We ran MACE-MPA-0+D3(BJ) (machine-learned potential) on zinc-blende ZnS (F-43m) and found that its volume is 19.5 Å³ per atom. Measurements on it find a volume of 19.09 Å³/atom (diffraction).
When a neutral silicon-site vacancy (site 1 of 2) in ordered Ge₀.₂₅Si₀.₇₅O₂ (P4̄, #81) (24-atom host supercell, chemical potentials taken from the elemental phases) is calculated with DFT-PBE (remark: doubtful: it includes the strain energy of another functional's geometry), the defect formation energy is 14.27 eV.
We ran DFT-PBEsol on C substituting for N (next to 4 Al and 2 Sc) in Sc3Al2N5 (C2/m) (1 in 15) and found that its lattice constant a is 10.18 Å, its lattice constant b is 3.072 Å, its lattice constant c is 7.481 Å, its mean distance from the doped site to its 6 nearest neighbours is 2.165 Å and its change in volume per atom is 0.744 %.
When a sheet of Cd3HgCl5Br3 (Cm) (1 layer) is calculated with DFT (LDA), the ionization potential is 7.68 eV.